Calculated properties

Task: estimate the r²SCAN result for Fe9CoAl4 (R-3m).
Answer: V/N 12.1 Å³ per atom

Q: What does r²SCAN+rVV10 give for AlCu2Tm6 (Immm)?
A: The V/N is 23.9 Å³ per atom.

Q: What does r²SCAN give for Ag5InY12 (Immm)?
A: The V/N is 27.9 Å³ per atom.

Q: What does HSEsol give for Cu2ZnGeTe2S2 (Pmn21)?
A: The V/N is 22.1 Å³ per atom.

In the lab, PbZrS3 (Pnma) shows a volume of 23.63 Å³/atom (diffraction).
Task: estimate the HSE06+D3 result for PbZrS3 (Pnma).
Answer: V/N 22.5 Å³ per atom

In experiments on MgGeO3 (R-3), the volume is 9.67 Å³/atom (diffraction).
Q: What does PBE0 give for ilmenite-type magnesium metagermanate?
A: The V/N is 9.7 Å³ per atom.

Q: What does r²SCANh give for ordered Ba0.125Ca0.875Ti2O5 (Fmm2)?
A: The V/N is 12.9 Å³ per atom.

Experimentally, PbMoO4 (I41/a) has a volume of 14.88 Å³/atom (diffraction).
Task: estimate the r²SCAN result for wulfenite (lead molybdate) (I4_1/a).
Answer: V/N 15.0 Å³ per atom

Q: What does r²SCANh give for TlAg17In9Al9O36 (P3m1)?
A: The V/N is 12.8 Å³ per atom.

Q: What does GGA-PBEsol give for Hf15PtC8N8 (P1)?
A: The V/N is 12.0 Å³ per atom.

Task: estimate the r²SCAN result for Ca5Sn2 (Cccm).
Answer: V/N 32.5 Å³ per atom

Experiment gives ZnS (F-43m) a volume of 20.51 Å³/atom (diffraction).
Q: What does r²SCANh give for zinc-blende ZnS (F-43m)?
A: The V/N is 19.6 Å³ per atom.

Task: estimate the r²SCAN result for inverse perovskite AlNSc3.
Answer: V/N 17.1 Å³ per atom

Task: estimate the GGA-PBEsol result for CuErGe (P6_3mc).
Answer: V/N 17.7 Å³ per atom

Q: What does r²SCAN give for Al7Cu24Pd (Imm2)?
A: The V/N is 12.1 Å³ per atom.

Q: What does HSEsol give for ordered AgMg1.875Hg0.125GaTe4 (I-4)?
A: The V/N is 31.4 Å³ per atom.